Computed values

Task: estimate the r2SCAN meta-GGA result for Zn5Y in P6/mmm, #191.
Answer: plasma energy 5.4 eV, root mean square Fermi speed 0.80 ×10⁶ m/s, states of both spins at Fermi level 0.29 per eV per atom, electron phonon coupling lambda 0.40, transport electron phonon coupling 0.40 and phonon energy below which half of the transport coupling lies 12 meV

Q: What does PBEsol with spin–orbit coupling give for A15 PtNb3 in Pm-3n, #223?
A: The plasma energy is 2.3 eV, the root mean square Fermi speed is 0.17 ×10⁶ m/s, the coupling weighted logarithmic mean phonon energy is 14 meV, the coupling weighted root mean square phonon energy is 16 meV, the lambda times mean square phonon energy is 360 meV² and the phonon energy below which half of lambda lies is 13 meV.

Q: What does r2SCAN meta-GGA give for YNiC2 in Amm2?
A: The plasma energy is 3.2 eV, the root mean square Fermi speed is 0.42 ×10⁶ m/s, the states of both spins at Fermi level is 0.26 per eV per atom, the electron phonon coupling lambda is 0.52, the transport electron phonon coupling is 0.65 and the phonon energy below which half of the transport coupling lies is 21 meV.

Measurements on Ni2CaAs2 (I4/mmm) find a plasma energy of 4.34 eV (single crystal, in the basal plane, 300 K, ab-plane reflectance).
Task: estimate the r2SCAN meta-GGA result for Ni2CaAs2 in I4/mmm, #139.
Answer: plasma energy 4.9 eV, root mean square Fermi speed 0.58 ×10⁶ m/s, coupling weighted logarithmic mean phonon energy 9.2 meV, coupling weighted root mean square phonon energy 14 meV, lambda times mean square phonon energy 110 meV² and phonon energy below which half of lambda lies 8.5 meV

Task: estimate the r2SCAN meta-GGA result for Ni3Mg2Si in R-3m, #166.
Answer: plasma energy 3.8 eV, root mean square Fermi speed 0.43 ×10⁶ m/s, coupling weighted logarithmic mean phonon energy 23 meV, coupling weighted root mean square phonon energy 27 meV, lambda times mean square phonon energy 110 meV² and phonon energy below which half of lambda lies 22 meV

Task: estimate the r2SCAN meta-GGA result for RhNi3Sc4 in Pmmm, #47.
Answer: plasma energy 5.8 eV, root mean square Fermi speed 0.58 ×10⁶ m/s, states of both spins at Fermi level 0.60 per eV per atom, electron phonon coupling lambda 0.24, transport electron phonon coupling 0.28 and phonon energy below which half of the transport coupling lies 14 meV

Q: What does r2SCAN meta-GGA give for RhPrGe3 in I4mm, #107?
A: The plasma energy (a) is 4.2 eV and the plasma energy (c) is 4.0 eV.

Q: What does r2SCAN meta-GGA give for Zr2PdCu3In2 in P-4m2?
A: The plasma energy is 4.0 eV, the root mean square Fermi speed is 0.67 ×10⁶ m/s, the states of both spins at Fermi level is 0.23 per eV per atom, the electron phonon coupling lambda is 0.23, the transport electron phonon coupling is 0.26 and the phonon energy below which half of the transport coupling lies is 11 meV.

Task: estimate the r2SCAN meta-GGA result for AlNiYb in P-62m, #189.
Answer: plasma energy 3.1 eV, root mean square Fermi speed 0.23 ×10⁶ m/s, coupling weighted logarithmic mean phonon energy 15 meV, coupling weighted root mean square phonon energy 18 meV, lambda times mean square phonon energy 120 meV² and phonon energy below which half of lambda lies 16 meV

Task: estimate the r2SCAN meta-GGA result for Sc3Si5 in P-62m, #189.
Answer: plasma energy 3.5 eV, root mean square Fermi speed 0.42 ×10⁶ m/s, states of both spins at Fermi level 0.43 per eV per atom, electron phonon coupling lambda 0.51, transport electron phonon coupling 0.50 and phonon energy below which half of the transport coupling lies 24 meV

Task: estimate the r2SCAN meta-GGA result for Ta2HfC3 in Immm, #71.
Answer: plasma energy 6.8 eV, root mean square Fermi speed 0.89 ×10⁶ m/s, coupling weighted logarithmic mean phonon energy 24 meV, coupling weighted root mean square phonon energy 42 meV, lambda times mean square phonon energy 1200 meV² and phonon energy below which half of lambda lies 18 meV

Task: estimate the PBEsol with spin–orbit coupling result for AlHf4C2S in P-6m2, #187.
Answer: plasma energy 3.2 eV, root mean square Fermi speed 0.50 ×10⁶ m/s, states of both spins at Fermi level 0.24 per eV per atom, electron phonon coupling lambda 0.21, transport electron phonon coupling 0.21 and phonon energy below which half of the transport coupling lies 21 meV